Calculations on Y3Sc2GaN6 (#8) with DFT-PBEsol yield a directionally averaged hole effective mass (harmonic mean) of 0.482 m₀.

Calculations on Ba2CoNiSe4 (P4mm) (on the lattice of Ba2CoNiS4) with DFT-PBE yield a theoretical bandgap energy of 0.00 eV.

Calculations on a sheet of SnScSbSe4 with DFT-PBE yield a theoretical smallest valence-to-conduction band gap at the same k-point of 0.878 eV.

When SiO2 (C2221) is measured, the volume is 15.08 Å³/atom (diffraction). Calculations on orthorhombic tridymite (SiO2) (#20) with DFT-PBEsol yield a volume of 15.3 Å3/atom.

As measured, ZnS (P63mc) has a volume of 19.81 Å³/atom (4-layer polytype, diffraction). Calculations on 4H-ZnS (#186) with Stillinger-Weber (force field) yield a volume of 19.7 Å3/atom.

Calculations on NbMoSSe3 (P3m1) with DFT (LDA) (remark: doubtful: it includes the strain energy of another functional's geometry) yield a formation energy from the elements of -0.87 eV atom⁻¹.

With PBE+U, we obtain for Na5VO5 (#15) a volume of 13.6 Å3/atom.

Calculations on Li2VNbO6 (#146) with DFT-HSE06 yield a theoretical smallest valence-to-conduction band gap at the same k-point of 4.076 eV.